When ReCr2O6 in P42/mnm is calculated with PBE+U, the cell length a is 4.606 Å and the length of lattice vector c is 9.165 Å. Experiment gives it a = 4.542, c = 8.917 Å (trirutile).
We ran GFN1-xTB (tight binding) on AsIn6P5 in C222 and found that its Hill-averaged shear modulus GH is 23.59 GPa, its VRH Young's modulus is 63.15 GPa, its isotropic Poisson ratio (VRH) is 0.338, its Vickers hardness predicted by an empirical model is 3.563 GPa, its longitudinal wave velocity of the polycrystalline aggregate is 4.514 km/s and its vt (polycrystal) is 2.231 km/s.
We ran MACE-MPA-0 (machine-learned potential) on AgAl2Ni in R3m and found that its Hill-averaged shear modulus GH is 34.29 GPa, its VRH Young's modulus is 92.61 GPa, its elastic stiffness coefficient c11 is 137.8 GPa, its elastic stiffness coefficient c12 is 84.39 GPa, its elastic stiffness coefficient c13 is 72.60 GPa and its elastic stiffness coefficient c33 is 201.3 GPa.
We ran AM05 on Ni7Ru in Fm-3m (remark: doubtful) and found that its magnetic moment per atom is 0.5 μ_B/atom.
We ran revPBE on ordered Si1.25Ge1.75P4 in P1 (remark: doubtful: it includes the strain energy of another functional's geometry) and found that its formation energy per atom is 0.1 eV per atom.
When Sn in Fm-3m is calculated with GFN1-xTB (tight binding), the elastic Debye temperature θD is 321.6 K. When Sn (phase not stated) is measured, the Debye temperature is 195 K (0 K, calorimetric, low-temperature limit).
When CGe in R-3m is calculated with DFT (LDA), the theoretical density is 5.852 g cm⁻³, the average nearest-neighbor distance ⟨dNN⟩ is 1.766 Å, the cell length a is 3.199 Å, the length of lattice vector c is 16.26 Å and the mean Ge-site bond distance (CN = 3) is 1.982 Å.
When LaMnO6Te in Cc is calculated with PBE+U, the volume per atom is 14 Å³/atom.
We ran rev-vdW-DF2 on Ba2YZn4O8 in Cmmm (remark: doubtful: the average over energy may be far from the value at the Fermi level itself, and can even change the other way) and found that its mean density of states in a window of roughly ±0.4 eV centred on EF is 0.212 states/eV per atom.
We ran DFT-PBEsol on ordered MgS0.5Se0.25Te0.25 in P3m1 and found that its formation energy per atom is -1.2 eV per atom.
We ran DFT (r2SCAN) on Mg2ZnO3 in P-3m1 (-1% uniaxial strain along [0001]) and found that its static dielectric constant ε0 is 13.
When Mg2ZrGeO6 in R3 is calculated with DFT (LDA) (remark: doubtful), the hole effective mass mh* harmonically averaged over directions is 3.106 m_0.
When M-YTaO4 in C2/c is calculated with HSE06@PBE, the computed direct band gap is 6.045 eV. Measurements on YTaO4 (C2/c) find a band gap of 5.0 eV (transmittance).
We ran PET-OMAD-S (machine-learned potential) on In3AlAs4 in Cm (-1.5% biaxial strain in the (001) plane, other dimensions held) and found that its E_strained − E_unstrained is 5.025 meV per atom and its average in-plane stress (tensile positive) is -2.083 GPa.
When NaSb2NbO6 in P4mm (at 4 GPa) is calculated with PBE+D3(BJ), the volume per atom is 14 Å³/atom.
When Ga2AlInO6 in Cm is calculated with DFT-PBE, the cell length a is 12.73 Å, the length of lattice vector b is 3.136 Å, the length of lattice vector c is 5.956 Å, the theoretical density is 5.401 g cm⁻³, the average nearest-neighbor distance ⟨dNN⟩ is 1.872 Å and the β (conventional cell) is 102.8 degrees.
When CoNiPd2 in P3m1 (lattice fixed to that of Fe2CoNi) is calculated with BLYP, the magnetic moment per atom is 0.7 μ_B/atom.
When AlBN2 in P3m1 is calculated with DFT-PBEsol, the cell length a is 2.851 Å, the length of lattice vector c is 4.665 Å, the theoretical density is 3.327 g cm⁻³, the average nearest-neighbor distance ⟨dNN⟩ is 1.641 Å, the minimum distance from Al to its nearest neighbors is 1.800 Å and the maximum first-shell bond length around aluminum is 1.891 Å.
We ran DFT-PBEsol on GeS2 in Pa-3 and found that its mean density of states in a window of roughly ±0.4 eV centred on EF is 0.409 states/eV per atom.
We ran MACE-MPA-0 (machine-learned potential) on ordered Ga0.75In0.25As in Cm and found that its formation energy per atom is -0.3 eV per atom.
We ran DFT (LDA) on Cs2I6Sn double perovskite (under uniaxial strain of -2% in the [001] direction) (remark: without LO-TO splitting) and found that its highest-frequency Γ mode without LO–TO splitting is 164 cm-1.
We ran DFT-PBEsol on GaLiP2Sr in I-4m2 (under uniaxial strain of +2% in the [110] direction) and found that its volume per atom is 19 Å³/atom.
When a sheet of C (-2.4% biaxial strain in its plane) is calculated with LCBOP (force field) (remark: without LO-TO splitting), the highest-frequency Γ mode without LO–TO splitting is 1729 cm-1.
We ran PBE+U on CoCsF6Mn in Imma and found that its volume per atom is 17 Å³/atom.